First-principles data

Within r²SCAN, NpNi2Si2 [I4/mmm, #139] is found to have a volume of 15.1 Å³/atom. Within vdW-DF-cx, Hf3Se5 [P31m] is found to have a volume of 26.2 Å³/atom. Within r²SCAN, ScNi5 [P6/mmm, #191] is found to have a volume of 12.5 Å³/atom. Experimentally, it has a volume of 12.34 Å³/atom (diffraction). MgBe2Se3 [Cmc2_1, #36] was studied in HSE06, where its volume equals 19.8 Å³/atom. Within r2SCANh, YZn16Hf7O32 [C2/m, #12] is found to have a volume of 12.8 Å³/atom. Within HSE06+D3, SbAsS3 [Pnma, #62] is found to have a volume of 22.1 Å³/atom. Within r²SCAN, LaNi2Ge2 [I4/mmm, #139] is found to have a volume of 17.3 Å³/atom. NaInGeSe4 [I-4] was studied in r2SCAN+rVV10, where its volume equals 27.5 Å³/atom. La4C [Pm-3m] (no spin) was studied in r²SCAN, where its volume equals 30.8 Å³/atom. Within r2SCAN+rVV10, AuSn5Se4 [I4/m, #87] is found to have a volume of 25.3 Å³/atom. Within r²SCAN, AuBe8Sn3Si4As16 [I-4] is found to have a volume of 20.3 Å³/atom. PtGaSn [F-43m, #216] was studied in r2SCAN+rVV10, where its volume equals 19.8 Å³/atom. Within HSEsol, Hg16Be16Te31S [C2] is found to have a volume of 26.8 Å³/atom. TiZn2Ge [P4/mmm] was studied in GGA-PBEsol, where its volume equals 14.4 Å³/atom. Within r2SCAN+U, mcbirneyite (copper(II) orthovanadate) is found to have a volume of 11.9 Å³/atom. As measured, it has a volume of 11.98 Å³/atom (diffraction). Ba5Sb3 [P6_3/mcm, #193] was studied in r²SCAN, where its volume equals 43.4 Å³/atom. Nb3Te [Pm-3n] was studied in GGA-PBEsol, where its volume equals 17.8 Å³/atom. CaV2O4 [I4_1/a, #88] was studied in r²SCAN, where its volume equals 11.4 Å³/atom. Experiment gives CaV2O4 (Pnma) a volume of 10.54 Å³/atom (diffraction). Within r²SCAN, CaSiH [R-3m] is found to have a volume of 17.8 Å³/atom. Within r2SCAN+rVV10, SrBi2Se4 [R-3m] is found to have a volume of 29.5 Å³/atom. In4Sb3P [Pmm2] was studied in r2SCAN+rVV10, where its volume equals 32.1 Å³/atom. Within HSE06, Ba6Mo3O12(SO6) [R3] is found to have a volume of 14.6 Å³/atom. HgIn4P4S [R3m] was studied in r2SCAN+rVV10, where its volume equals 25.5 Å³/atom. Within HSE06, CaVO2 [R-3m, #166] is found to have a volume of 11.6 Å³/atom. Within r2SCAN+U, Ga7RhTi8F48 [P-1, #2] is found to have a volume of 12.5 Å³/atom. Bi7Cd16AlSb8O48 [R3, #146] was studied in r2SCANh, where its volume equals 13.4 Å³/atom. Within r²SCAN, TiNb2C3 [C2/m, #12] is found to have a volume of 10.9 Å³/atom. La3Cu28ZrO48 [Fmm2, #42] was studied in r2SCAN+U, where its volume equals 9.6 Å³/atom. Cs10TaAsS8Cl4 [Imm2, #44] was studied in HSEsol, where its volume equals 39.1 Å³/atom. Within r2SCANh, WFe15P64 [P1, #1] is found to have a volume of 14.2 Å³/atom. Within r2SCAN+U, ScV2O6 [P2_1/m, #11] is found to have a volume of 12.5 Å³/atom. Within GGA-PBEsol, CaAg8Zn4 [I4/mmm, #139] is found to have a volume of 16.9 Å³/atom.